orthorhombic LiNb₂O₅ in Cmmm, uniaxial [010] strain of +1.5%
functional: MACE-MPA-0 (machine-learned potential)
remark: doubtful: it relaxed to a cell whose proportions differ from the given one's by over 8%
atomic volume: 12.9 Å³/atom

Co2NiSn2S2 in C2/m, +2% uniaxial strain along [001]
functional: PBEsol
lattice constant a: 9.175 Å
b-axis lattice constant: 5.294 Å
c: 5.441 Å
mass density: 7.400 g/cm3
mean nearest-neighbour distance: 2.292 Å
minimum first-shell coordination distance d_min of S: 2.150 Å

cubic perovskite lead(II) zirconate
functional: PBE
atomic volume: 14.7 Å³/atom
experiment: PbZrO3 (Pbam): volume = 14.25 Å³/atom (300 K, diffraction)

tetragonal HgZn₂PSb in P4mm, keeping the HgZn₂PAs lattice
functional: PBE+D3(BJ)
⟨dNN⟩ (Sb site, 5-fold coordination): 2.638 Å

orthorhombic ordered AlTe₀.₅S₀.₅ in Fmmm, pressure: 3 GPa
functional: r²SCAN
largest S–ligand distance in the first coordination shell: 2.246 Å
(V − V0)/V0: -9.308 %

trigonal Ni₂Al in P3̄m1, (112̄0)-plane biaxial strain: -1%
functional: LDA
atomic volume: 10.7 Å³/atom

orthorhombic ordered RbTa₀.₅Nb₀.₅O₃ in Pmm2, pressure: 20 GPa
functional: PBE
atomic volume: 12.3 Å³/atom

Cr3MoAs4 in P2/m
functional: PBEsol
N(E) within ~0.2 eV of EF: 0.725 states/eV per atom
DOS spin polarization near EF: 27.00 %
largest local spin magnetic moment μ_spin: 2.390 Bohr magnetons

tetragonal Rb₄FeSbCl₁₂ in P4/mmm, (001)-plane biaxial strain: -2%
functional: PBE
lattice constant a: 7.116 Å
c: 10.86 Å
mass density: 2.854 g/cm3
mean nearest-neighbour distance: 2.632 Å
minimum first-shell coordination distance d_min of Cl: 2.401 Å
largest Cl–ligand distance in the first coordination shell: 2.441 Å

rhombohedral Cu₂CdO₄ in R3m
functional: PBEsol
remark: doubtful: it includes the strain energy of another functional's geometry
energy per atom referenced to the I41/amd structure: 95.35 meV atom⁻¹

monoclinic BeHg₃Zn₂Se₆ in Cm
functional: PET-MAD-S 1.6+D3(BJ) (machine-learned potential)
formation energy: -0.50 eV atom⁻¹

monoclinic InAl₃NAs₃ in Cm
functional: PBE
⟨dNN⟩ (N site, 4-fold coordination): 2.255 Å